| Crystal | Symmetry | Case | Method | Remark | Result | measured |
|---|---|---|---|---|---|---|
| zinc-blende cadmium sulphide | - | uniaxial [111] strain of +0.75% | PBEsol on HSE06 bands+SOC | - | electron mobility at 300 K (mean over directions) 412.7 cm²/(V s); electron mobility at 300 K (along the stress) 420.5 cm²/(V s); electron mobility at 300 K (across the stress, on average) 408.8 cm²/(V s); hole mobility at 300 K (mean over directions) 30.18 cm²/(V s); hole mobility at 300 K (along the stress) 21.04 cm²/(V s); hole mobility at 300 K (across the stress, on average) 34.76 cm²/(V s) | unstrained CdS (P63mc): hole mobility = 0.005 m²/(V s) (300 K, pure); unstrained CdS (sphalerite, F-43m): electron mobility = 20 cm²/(V s) |
| Mg2CuInS4 | No. 121 | - | DFT-LDA | - | mean electron effective mass 0.18 m_e | - |
| In2GaAs2Sb | No. 164 | sheared by +3.38% between the [0001] and [1-100] axes | PBEsol+D3 | - | density of states within about 0.2 eV of the Fermi level 0.478 states/eV per atom | - |
| Cs3RbTe2 | No. 115 | at a pressure of 0.5 GPa | DFT-LDA | without LO-TO splitting | highest zone-center phonon frequency 94 cm-1 | - |
| RbKNaRhH6 | No. 156 | - | DD-RSH-CAM | - | computed band gap 6.4 eV | - |
| ScHfNO2 | No. 24 | - | MACE-MPA-0 (machine-learned potential) | without LO-TO splitting | highest zone-center phonon frequency 814 cm-1 | - |
| Pt6GaSb | No. 225 | - | GGA-PBEsol | - | density of states within about 0.2 eV of the Fermi level 0.425 states/eV per atom; shear modulus (Hill average) 62.64 GPa; Young's modulus (Hill average) 172.5 GPa; elastic constant C11 297.9 GPa; elastic constant C12 202.2 GPa; elastic constant C44 74.98 GPa | - |
| HfTiMn4 | F-43m | - | PET-OMat-S (machine-learned potential) | - | shear modulus (Hill average) 43.97 GPa; Young's modulus (Hill average) 121.6 GPa; elastic constant C11 222.7 GPa; elastic constant C12 148.3 GPa; elastic constant C44 49.18 GPa; Poisson's ratio (Hill average) 0.383 | - |
| BaAl2O4 | P6322 | -1.5% uniaxial strain along [1-100] | PET-MAD-S 1.6+D3(BJ) (machine-learned potential) | - | volume 15 Å³/atom | unstrained BaAl2O4 (P6322): volume = 14.82 Å³/atom (diffraction) |
| CsTlCu2Br3Cl | P1 | -2.4% biaxial strain in the (001) plane | GGA-PBEsol | without LO-TO splitting | highest zone-center phonon frequency 360 cm-1 | - |
| CsSr2O6I | No. 148 | - | GGA-PBEsol | without LO-TO splitting | highest zone-center phonon frequency 697 cm-1 | - |
| SrCaN4 | No. 5 | +2% [010] uniaxial strain, lateral dimensions fixed | GGA-PBEsol | - | lowest optical phonon at the zone centre (negative if imaginary) 142.9 cm⁻¹ | - |
| B20 PtAl | - | sheared by +2.25% between the [110] and [001] axes | SevenNet-0 (machine-learned potential) | - | lowest optical phonon at the zone centre (negative if imaginary) 64.64 cm⁻¹ | - |
| Mg4ZnO5 | R3m | - | HSE | - | density 3.390 g/cm³; mean distance to the nearest neighbour 1.973 Å; lattice constant a 3.229 Å; lattice constant c 39.47 Å; mean distance from the O site to its 4 nearest neighbours 1.976 Å | - |
| TiPd2 | No. 139 | - | GGA-PBEsol | - | volume 15 Å³/atom | - |
| ScHfAl4 | No. 216 | - | vdW-DF-cx | - | formation energy -0.5 eV/atom | - |
| MgNiP | No. 129 | - | PET-OMat-S (machine-learned potential) | without LO-TO splitting | highest zone-center phonon frequency 335 cm-1 | - |
| Sc4AuAg3 | P4/mmm | - | MS0 | - | volume 20 Å³/atom | - |
| Cd3HgS2Te2 | P3m1 | +2% uniaxial strain along [0001], other dimensions held | HSE | doubtful: the gap is so narrow that the bands may be crossed or inverted | computed band gap 0.1 eV | - |
| Rh2CdPb3 | Fmmm | - | r²SCAN | - | density of states within about 0.2 eV of the Fermi level 0.720 states/eV per atom | - |
| MgB2C2 | Pnnm | at 10 GPa | WC | - | volume 9 Å³/atom | - |
| Ba2LaRuO6 | No. 148 | uniaxial [11-20] strain of +2% | r²SCAN | not the ground state | largest spin moment on one atom 1.818 μB; energy relative to the unstrained cell 2.048 meV/atom; uniaxial stress, positive in tension 2.385 GPa | unstrained Ba2LaRuO6 (P-1): ordered moment = 1.96 μB (powder, for Ru, neutron diffraction) |
| Al4NP2As | No. 115 | - | r²SCAN | - | mean electron effective mass 0.24 m_e | - |
| Ba2SiSe4 | No. 11 | - | GGA-PBEsol | - | formation energy -1.5 eV/atom | - |